Calculated properties

| crystal | space group | case | method | remark | result | observed |
|---|---|---|---|---|---|---|
| alpha-magnesium pyrovanadate | #14 | -2% uniaxial strain along [010] | PBEsol | - | cell volume per atom 11.6 A^3/atom | unstrained Mg2V2O7 (P21/c): volume 11.74 Å³/atom (diffraction) |
| Fe3PtNi4 | C2/m | - | PET-OMat-S (machine-learned potential) | - | lowest zone-centre optic mode frequency (negative when imaginary) 110.3 cm^-1 | - |
| InGa5P2Sb4 | #156 | - | MACE-MPA-0 (machine-learned potential) | - | ΔH_f -0.16 eV atom⁻¹ | - |
| InGeS3 | C2/m | at 1.5 GPa | rev-vdW-DF2 | - | computed minimum direct band gap 0.831 eV | - |
| BaSrZnP2 | Cmc21 | - | HSE06 | - | computed band gap E_g 1.32 eV | - |
| Rh2PbAs | Pmc21 | - | rev-vdW-DF2 | - | average DOS within approximately ±0.2 eV of the Fermi level 0.321 states/eV per atom | - |
| Au2SnSb | #187 | - | PET-OMat-S (machine-learned potential) | - | bulk modulus B_0 75 GPa | - |
| Pd5GaP | #123 | - | AM05 | - | ΔH_f -0.60 eV atom⁻¹ | - |
| TaNbRuCo3 | R3m | - | r²SCAN | - | ΔH_f -0.13 eV atom⁻¹ | - |
| Ta2O5 (tantala) | #59 | +0.5% uniaxial strain along [100] | PET-OMat-S+D3(BJ) (machine-learned potential) | - | cell volume per atom 14.0 A^3/atom | unstrained Ta2O5 (Pmmm): volume 12.73 Å³/atom (diffraction) |
| Ba3GeO | #62 | +1.2% shear strain between [001] and [100] | GW (G0W0 from r2SCAN) | - | computed band gap E_g 0.65 eV | unstrained Ba3GeO (orthorhombic inverse perovskite, Pnma): band gap 0.58 eV (ceramic, 300 K, diffuse reflectance) |
| BeZn5S5Se | #156 | - | HSE06 | doubtful: it includes the strain energy of another functional's geometry | ΔH_f -0.92 eV atom⁻¹ | - |
| CsAuMnTe2 | Cmme | spins up-up-down | PBEsol | - | highest spin magnetic moment among all atomic sites 4.100 μB; energy difference ΔE with respect to the FM-initialised solution -180.0 meV per Mn atom | - |
| MgCd5Se2Te4 | P3m1 | - | PBEsol | - | hole eff. mass (directional harmonic avg.) 0.206 m_0 | - |
| Rb2MgH4 | #139 | - | PBEsol | - | Voigt–Reuss–Hill shear modulus 15.35 GPa; isotropic Young's modulus in the Voigt–Reuss–Hill (VRH) scheme 37.04 GPa; C11 45.54 GPa; C12 13.68 GPa; C13 9.27 GPa | - |
| SiSb4Se7 | #164 | - | LDA | doubtful: the gap is so narrow that the bands may be inverted | hole eff. mass (directional harmonic avg.) 0.103 m_0 | - |